At the r2SCAN+U level, cubic Ac2CoMnO6 (Fm-3m) shows an average volume per atom of 12.2 Å3/atom.
According to r²SCAN, orthorhombic KAgNpS3 (Cmcm) has an average volume per atom of 25.2 Å3/atom. Experimentally, it has a volume of 24.65 Å³/atom (296 K, diffraction).